Computed values

TaMo2 (I4/mmm), (112) surface
functional: r2SCAN+rVV10
surface energy per unit area: 3.70 J/m2

Ga4SbP3 (Amm2)
functional: r2SCAN+rVV10
shear modulus of elasticity: 49 GPa
Young's modulus E: 122 GPa

Ni$_5$(PO$_4$)$_4$ (P$\bar{1}$)
functional: r²SCAN
bulk modulus K: 91 GPa

(111) Zr$_3$V$_3$C surface (Fd$\bar{3}$m)
functional: r²SCAN
remark: on the Zr side of (111), next to V and Zr
r2SCAN dissociative adsorption energy of H$_2$ (adjacent fragments): -2.20 eV

Th3P4-type zirconium(IV) nitride
functional: r²SCAN
atomic volume: 11.1 Å³ per atom
measured: volume 10.94 Å³/atom (diffraction)

(11$\bar{2}$1) ZrPtAl surface (P$\bar{6}$2m)
functional: r²SCAN
hydrogen adsorption energy calculated with the r²SCAN functional: -0.905 eV
DFT-r2SCAN CO adsorption energy: -1.92 eV
atomic hydrogen adsorption energy minus CO adsorption energy from the r²SCAN meta-GGA: 1.02 eV

(0001) MAX-phase Mn$_2$GaC surface
functional: RPBE
remark: on the Mn side of (0001), next to Mn
dissociative chemisorption energy of N$_2$ with fragments on neighbouring sites at the RPBE level: 0.97 eV

(010) Ti$_2$Be$_2$Ga surface (Cmmm)
functional: r²SCAN
surface energy per unit area: 2.15 J/m2